Compound & Symmetry & Case & Functional & Remark & Result & measured \\
\hline
ilmenite-type MgGeO3 & R-3 & (11-20) surface, 9.8 Å film & PBE & - & ionization potential 6.9 eV & - \\
scheelite strontium tungstate(001) slab & No. 88 & d$_{slab}$ = 11.8 Å & WC & - & electron affinity 2.6 eV & - \\
MgZn$_2$S$_3$ & No. 156 & neutral missing sulfur atom (next to 4 Zn), cell size N$_{atoms}$ = 24 & PBEsol & - & mean outward shift of the defect site's first shell of neighbours -0.197 Å; largest shift of a host atom 0.620 Å & - \\
ordered Li$_2$Si$_{0.5}$Ge$_{1.5}$O$_5$ & No. 1 & - & LDA & - & density 3.382 g/cm³; mean distance to the nearest neighbour 1.731 Å; lattice constant a 4.853 Å; lattice constant b 5.842 Å; lattice constant c 8.055 Å; mean distance from Si to its 4 nearest neighbours 1.633 Å & Li2Si0.5Ge1.5O5 (alloy, orthorhombic, Aem2): density = 3.3 g/cm³ (single crystal, directly measured density) \\
Mo2S3Se & C2/m & - & r2SCAN+D3(BJ) & - & volume 19 Å³/atom & - \\
In$_3$AsSb$_2$(10-10) slab & No. 164 & d$_{slab}$ = 14.2 Å & MACE-MPA-0 (machine-learned potential) & - & surface energy 0.3 J/m2 & - \\
titanium dioxide (TiO$_2$) & - & (100) film, approx. thickness 9 Å, S instead of the outermost O & r2SCAN+rVV10 & - & computed smallest direct gap 0.353 eV & - \\
W2MoO9 & Cmmm & - & PBEsol & - & volume 15 Å³/atom & - \\
NaCuCl$_2$ & No. 156 & - & HSE06 & - & computed band gap 2.8 eV & - \\
zinc oxide (ZnO) & - & (10-10) face, d$_{slab}$ = 8.4 Å & HSE06@PBE & - & electron affinity 4.6 eV & electron affinity = 4.6 eV ((10-10) face) \\
cobalt trifluoride (CoF$_3$) & No. 167 & - & PBE & not the ground state & density of states within about 0.2 eV of the Fermi level 1.063 states/eV per atom; spin polarisation near the Fermi level -63.70 %; largest spin moment on one atom 2.235 μB & ordered moment = 4.4 μB (for Co, 4.2 K) \\
zinc blende iron mononitride & No. 216 & - & PBE & - & density of states within about 0.2 eV of the Fermi level 0.651 states/eV per atom; mean Fermi velocity 3.666 10⁵ m/s & - \\
ordered In$_{0.2}$Al$_{0.8}$P$_{0.6}$As$_{0.4}$ & No. 8 & neutral aluminum on the arsenic site (site 1 of 2), 30-atom supercell, elemental reference states & revPBE & doubtful: it includes the strain energy of another functional's geometry & formation energy 3.7 eV & - \\
fluorite-type cobalt disilicide(111) slab & No. 225 & d$_{slab}$ = 12.3 Å & PBE & - & work function 5.0 eV & CoSi2 (Fm-3m): work function = 4.55 eV (polycrystal) \\
Rb$_2$TeBr$_5$Cl & No. 107 & - & LDA & - & formation energy -1.4 eV/atom & - \\
IrNiGaBi(100) slab & No. 31 & d$_{slab}$ = 3.9 Å & r²SCAN & - & work function 4.1 eV & - \\
rock salt zirconium carbide & No. 225 & - & PBEsol & - & Poisson's ratio (Hill average) 0.210; longitudinal speed of sound in a polycrystal 8.301 km/s; transverse speed of sound in a polycrystal 5.028 km/s; elastic Debye temperature 708.6 K & Poisson's ratio = 0.19 (298 K), longitudinal speed of sound = 8.24 km/s (298 K), Debye temperature = 690 K (NaCl type, from elastic constants) \\
2H-GaCuO$_2$ & - & - & PBE & - & formation energy -1.3 eV/atom & - \\
CdBiS$_2$Br(100) slab & No. 12 & d$_{slab}$ = 13.2 Å & revPBE & - & surface energy 0.3 J/m2 & - \\
SrAu$_2$O$_4$ & No. 88 & neutral missing strontium atom, 28-atom supercell, elemental reference states & r²SCAN & doubtful & formation energy 10.1 eV & - \\
InAl$_2$P$_3$(100) slab & No. 44 & d$_{slab}$ = 7.9 Å & HSE06@PBE & - & electron affinity 3.8 eV & - \\
ZrTiSi2 & - & (100) film, about 8 Å thick (on the ordered crystal's own axes), with Ta for the outermost Ti & PBE & - & density of states within about 0.2 eV of the Fermi level 0.624 states/eV per atom & - \\
ordered InAs$_{0.4}$Sb$_{0.6}$ & No. 8 & neutral missing antimony atom (site 1 of 3), cell size N$_{atoms}$ = 30 & PBE & - & mean outward shift of the defect site's first shell of neighbours -0.150 Å; largest shift of a host atom 0.667 Å & - \\
SnSi$_2$CGe$_2$(100) slab & No. 44 & d$_{slab}$ = 5.6 Å & LDA & - & mean distance to the nearest neighbour 2.080 Å; distance between the film's outermost nuclei 4.557 Å; shortest distance between two atoms 1.767 Å & - \\